Simulation summary

Q: What does B3LYP give for tarapacaite (potassium chromate(VI))?
A: The calculated minimum direct band gap is 4.85 eV.

Q: What does G₀W₀@PBE give for rock-salt sodium fluoride (using the r²SCAN-relaxed structure)?
A: The calculated minimum direct band gap is 11.37 eV.
Measurements on NaF (Fm-3m) find a band gap of 11.6 eV (NaCl structure).

Q: What does QSGW with the vertex give for monoclinic Sr$_2$CaWO$_6$ (using the r²SCAN-relaxed structure)?
A: The calculated minimum direct band gap is 6.07 eV.
Measurements on Sr2CaWO6 (P21/c) find a band gap of 3.51 eV (double perovskite, powder, optical gap quoted from earlier work).

Task: estimate the B3LYP result for Th$_2$Se$_5$ (Pbcn, no. 60).
Answer: calculated minimum direct band gap 1.99 eV

Task: estimate the r²SCANh result for CsGeB$_3$O$_7$ (Pna2$_1$, no. 33) (using the r²SCAN-relaxed structure).
Answer: calculated minimum direct band gap 6.45 eV
In experiments on it, the band gap is 5.76 eV.

Task: estimate the G₀W₀@r²SCAN result for Pb2Nb2O3(SeO3)4 (C2/c) (on the r2SCAN structure).
Answer: calculated minimum direct band gap 4.64 eV

Q: What does r²SCANh give for LiBaB$_9$O$_{15}$ (R$\bar{3}$c, no. 167) (using the r²SCAN-relaxed structure)?
A: The calculated minimum direct band gap is 7.10 eV.

Task: estimate the HSEsol result for copper(II) aluminate spinel.
Answer: calculated minimum direct band gap 2.71 eV

Q: What does r²SCAN give for Ba$_5$(BO$_3$)$_3$F (Pnma, no. 62)?
A: The calculated minimum direct band gap is 4.63 eV.
As measured, Ba5(BO3)3F (Pnma) has an optical gap of 5.3 eV (orthorhombic, Sr5(BO3)3F type, single crystal, 300 K, optical absorption).

Q: What does revPBE give for Li$_2$B$_4$O$_7$ (dilithium tetraborate) (I4$_1$cd, no. 110)?
A: The calculated minimum direct band gap is 5.72 eV.
Measurements on it find an optical gap of 7.3 eV (absorption edge).

Task: estimate the LC-ωPBE result for wolframite indium orthotantalate (P2/c, no. 13) (using the r²SCAN-relaxed structure).
Answer: calculated minimum direct band gap 11.09 eV

Task: estimate the r²SCANh result for pseudowollastonite-type strontium metasilicate.
Answer: calculated minimum direct band gap 6.27 eV

Q: What does HSE06 give for K$_3$SmGa$_3$B$_{12}$S$_{12}$I (P6$_3$22, no. 182) (using the r²SCAN-relaxed structure) (remark: 4f levels left out)?
A: The calculated minimum direct band gap is 3.45 eV.
Measurements on K3SmGa3B12S12I (P6322) find an optical gap of 2.35 eV (diffuse reflectance).

Q: What does HISS give for m-lanthanum orthovanadate (using the r²SCAN-relaxed structure)?
A: The calculated minimum direct band gap is 5.98 eV.

Q: What does PBE0 give for barite-type lead sulphate?
A: The calculated minimum direct band gap is 6.60 eV.

Q: What does HISS give for ordered Ba$_{0.6}$Sr$_{0.4}$TiO$_3$ (C2/m, no. 12) (using the r²SCAN-relaxed structure)?
A: The calculated minimum direct band gap is 4.09 eV.
In experiments on Ba0.6Sr0.4TiO3 (alloy, Pm-3m), the smallest direct gap is 3.55 eV (film, optical transmission).